HSE gives cubic GaAl$_3$N$_4$ (P$\bar{4}$3m, No. 215) (under 10 GPa pressure) a calculated smallest direct gap of 4.711 eV. Experimentally, Al0.75Ga0.25N (alloy, wurtzite, P63mc) has a band gap of 5.25 eV (film, 300 K, deep-UV photoluminescence). HSE gives pyrite-type SnO2 (Pa-3) (+1% uniaxial strain along [111], other dimensions held) a calculated smallest direct gap of 2.639 eV, an energy relative to the unstrained cell of 1.359 meV/atom and a uniaxial stress, positive in tension of 3.932 GPa. In experiments on unstrained SnO2 (P42/mnm), the band gap is 3.6 eV (bulk). DFT-LDA predicts that tetragonal Cu$_2$Bi$_2$O$_2$SSe (P4mm, No. 99) (uniaxial strain ε = -1.2% along [001]) has a calculated smallest direct gap of 0.351 eV. In the lab, unstrained BiCuOS0.5Se0.5 (alloy, P4/nmm) shows a band gap of 0.89 eV (infrared diffuse reflectance). DFT-LDA predicts that ZnTe (F-43m) (+4.5% shear strain between [110] and [001]) has a calculated smallest direct gap of 0.866 eV. When unstrained ZnTe (F-43m) is measured, the band gap is 2.26 eV (298 K). HSE predicts that tetragonal scheelite BVO (I4$_1$/a, No. 88) (+2% biaxial strain parallel to (001)) has a calculated smallest direct gap of 3.407 eV. HSE06+D3 gives rhombohedral CaAgSCl (R$\bar{3}$m, No. 166) (lattice parameters set to CaAgSeCl values) a calculated smallest direct gap of 2.913 eV. HSE predicts that orthorhombic Sn$_3$SiO$_8$ (Immm, No. 71) has a calculated smallest direct gap of 3.388 eV. HSE predicts that Bi2GeO5 (Cmc21) (+3% biaxial strain in the (001) plane, other dimensions held) has a calculated smallest direct gap of 3.824 eV. As measured, Bi2GeO5 (orthorhombic, Cmc21) has an optical gap of 3.35 eV (powder, nanostructure, from absorption edge near 370 nm, nanosheet microflowers, UV-vis diffuse reflectance). HSE predicts that MgZn3Se3Te (Amm2) (-1.5% biaxial strain in the (001) plane) has a calculated smallest direct gap of 2.134 eV. revPBE0 gives tetragonal AuInS$_2$ (P$\bar{4}$m2, No. 115) a calculated smallest direct gap of 0.958 eV. DSH gives rocksalt magnesium oxide a calculated smallest direct gap of 8.461 eV. In experiments on MgO (Fm-3m), the band gap is 7.8 eV (direct). DD-r2SCANH gives rhombohedral AuAlS$_2$ (R$\bar{3}$m, No. 166) a calculated smallest direct gap of 3.304 eV. evGW0@r2SCAN gives chalcopyrite magnesium germanium phosphide a calculated smallest direct gap of 2.102 eV. In the lab, MgGeP2 (sphalerite, F-43m) shows a band gap of 2.0 eV. DD-PBE0 gives monoclinic gallium tantalate (C2/m, No. 12) (lattice parameters set to InTaO$_4$ values) a calculated smallest direct gap of 6.120 eV. r²SCAN gives rhombohedral Cs$_3$AsS$_3$ (R3m, No. 160) a calculated smallest direct gap of 2.853 eV. RS-DDH+SOC predicts that monoclinic Pb$_2$Sn$_2$HgS$_5$ (Cm, No. 8) (-0.75% biaxial strain parallel to (010)) has a calculated smallest direct gap of 0.742 eV.